DFT results

[RPBE] CrVO4-type iron orthovanadate, +1.5% [001]/[010] shear strain (remark: not the ground state): largest spin moment on one atom = 3.985 μB; vs lab value: unstrained FeVO4 (P-1): ordered moment 4.51 μB (for Fe, the largest of three sites, along the ellipse's major axis, at 2 K, by neutron diffraction)
[PBEsol] CdHg2Te3 in Imm2, -3% biaxial strain in the (010) plane: lattice constant a = 4.473 Å, lattice constant b = 14.22 Å, lattice constant c = 6.303 Å, density = 7.425 g/cm³, mean distance to the nearest neighbour = 2.785 Å, shortest distance from Te to its first shell of neighbours = 2.778 Å
[PBEsol] InAs (indium monoarsenide) in Cmcm: volume = 23.2 Å³ per atom; vs lab value: InAs (F-43m): volume 27.79 Å³/atom (diffraction)
[PBE] Y3MnRh5 in R-3: largest spin moment on one atom = 3.740 μB
[LDA] MgHgZn₂O₄ in P3m1, +6.75% [0001]/[1-100] shear strain: calculated smallest direct gap = 0.322 eV
[LDA] rh-diindium trioxide, +4.5% [1-100]/[0001] shear strain: energy relative to the unstrained cell = 4.903 meV/atom, shear stress = 2.737 GPa
[PBE] Cs₄GaNbBr₁₂ in R-3m, under uniaxial strain of -0.5% in the [1-100] direction: volume = 39.2 Å³ per atom
[r2SCAN] cubic strontium titanium trioxide in Pm-3m, under uniaxial strain of -4.5% in the [111] direction: volume = 11.7 Å³ per atom; vs lab value: unstrained SrTiO3 (Pm-3m): volume 11.91 Å³/atom (diffraction)